First-principles data

Within r2SCAN, S1 Ti1 [P-6m2] is found to have a V/N of 14.9 A^3/atom. Measurements on S1 Ti1 (R-3m) find a volume of 14.86 Å³/atom (diffraction).
Within PBEsol, Pd6 Sb1 Tl1 [P4/mmm] is found to have a V/N of 16.0 A^3/atom.
Within r2SCAN, Mg1 O6 Ta1 Ti2 [R3] ((0001)-plane biaxial strain: +0.8%) is found to have a unit-cell parameter a of 5.203 Å, a unit cell dimension c of 13.71 Å, a crystallographic density Dx of 6.155 g/cm3, a ⟨dNN⟩ of 2.015 Å, a shortest O–neighbor distance in the first coordination shell of 1.976 Å and a longest O bond length in the first coordination shell of 2.151 Å.
Hf5Au3 [P4/mmm] was studied in PBEsol, where its D(E) averaged from about 0.2 eV below to about 0.2 eV above EF equals 0.719 states/eV per atom, its isotropic shear modulus μ (Hill approximation) equals 37.89 GPa, its Young's modulus (Voigt–Reuss–Hill average) equals 104.7 GPa, its C11 equals 197.3 GPa, its C12 equals 102.1 GPa and its C13 equals 142.9 GPa.
Within r2SCAN, Ag9 Zn1 [P4/m] is found to have a crystallographic density Dx of 10.12 g/cm3, a ⟨dNN⟩ of 2.842 Å and a Zn-site bond length averaged over the 12 nearest neighbours of 2.862 Å.
Within LDA, Fe2 Nb3 W1 [P4/mmm] (spin-polarized, FM) (remark: doubtful: it includes the strain energy of another functional's geometry) is found to have a formation energy of 0.00 eV/atom.
Al3 B2 Sb5 [I-4m2] ((001)-plane biaxial strain: -1.5%) was studied in PBEsol, where its V/N equals 24.0 A^3/atom.
Within vdW-DF3-opt1, Al8 Ga4 La2 Pd1 Pt1 [I4/mmm] is found to have a D(E) averaged from about 0.4 eV below to about 0.4 eV above EF of 0.229 states/eV per atom.
Within PBEsol, Ca1 La2 O4 [Fd-3m] is found to have a lowest optical-branch frequency at the BZ center (negative for an imaginary mode) of 49.29 cm-1.
Al11 Ti5 [P4mm] (uniaxial strain ε = +2.4% along [110]) was studied in BEEF-vdW, where its D(E) averaged from about 0.4 eV below to about 0.4 eV above EF equals 0.497 states/eV per atom, its strain energy equals 5.261 meV per atom and its stress along the uniaxial loading direction (positive for tension) equals 4.532 GPa.
O10 Sr4 Zr3 [I4/mmm] (uniaxial ε_[100] = +3%, ε⊥ = 0) was studied in r2SCAN, where its CBM effective mass equals 0.55 mₑ.
MnZrF6 [R-3] was studied in PBEsol+U (remark: doubtful: it relaxed to a cell whose proportions differ from the given one's by over 8%), where its isotropic shear modulus μ (Hill approximation) equals 22.41 GPa, its Young's modulus (Voigt–Reuss–Hill average) equals 53.28 GPa, its C11 equals 48.03 GPa, its C12 equals 2.36 GPa, its C13 equals 29.33 GPa and its C33 equals 72.72 GPa.
Within r2SCAN, Al1 Co4 Ni3 [P4/mmm] is found to have a formation energy of -0.14 eV/atom.
NbHf2Se2Te4 [P3m1] was studied in optPBE-vdW, where its formation energy equals -0.68 eV/atom.
Cd1 I6 Mg2 [C2/m] was studied in TASK, where its computed Eg equals 3.73 eV.
Cu2 Hf1 P2 [P-3m1] (-1.5% (0001) biaxial strain, out-of-plane dimension fixed) was studied in PET-OMAD-S (machine-learned potential), where its strain energy equals 7.100 meV per atom and its average of the two in-plane principal stresses (tension taken as positive) equals -5.468 GPa.
Pd1 Se4 Sn1 [C2/m] (input structure in space group C2/m) was studied in r2SCAN+rVV10, where its isotropic shear modulus μ (Hill approximation) equals 23.66 GPa, its Young's modulus (Voigt–Reuss–Hill average) equals 60.28 GPa and its ν_VRH equals 0.274.
H4MnSb3NS6 [R3] was studied in PBEsol, where its C44 equals 14.26 GPa, its largest local spin magnetic moment μ_spin equals 4.226 Bohr magnetons, its ν_VRH equals 0.233, its polycrystalline P-wave velocity equals 3.261 km/s, its transverse sound velocity vt of the polycrystalline aggregate equals 1.925 km/s and its Debye temperature (elastic) equals 242.0 K.
Ag2 Ga1 S4 Sc1 [P1] was studied in r2SCAN, where its CBM effective mass equals 0.38 mₑ.
Au7 Ga2 In2 [C2/m] ((001)-plane biaxial strain: -1.5%) was studied in HSE06, where its D(E) averaged from about 0.4 eV below to about 0.4 eV above EF equals 0.259 states/eV per atom and its average of the two in-plane principal stresses (tension taken as positive) equals -1.335 GPa.
Within rVV10, C2H4N2NiO4 [P2_1/c] (remark: not the ground state) is found to have a formation energy of -0.77 eV/atom.
Co6 Mn1 [C2/m] was studied in PBEsol (remark: doubtful), where its D(E) averaged from about 0.2 eV below to about 0.2 eV above EF equals 1.436 states/eV per atom, its DOS spin polarization near EF equals -29.58 % and its largest local spin magnetic moment μ_spin equals 1.584 Bohr magnetons.
Cs1 Ge1 S3 [P-1] (using the CsSnS3 cell parameters) was studied in HSE06, where its computed Eg equals 2.39 eV.
Al1 As4 Ga1 In3 P1 [C2] was studied in HSE06, where its computed Eg equals 1.12 eV.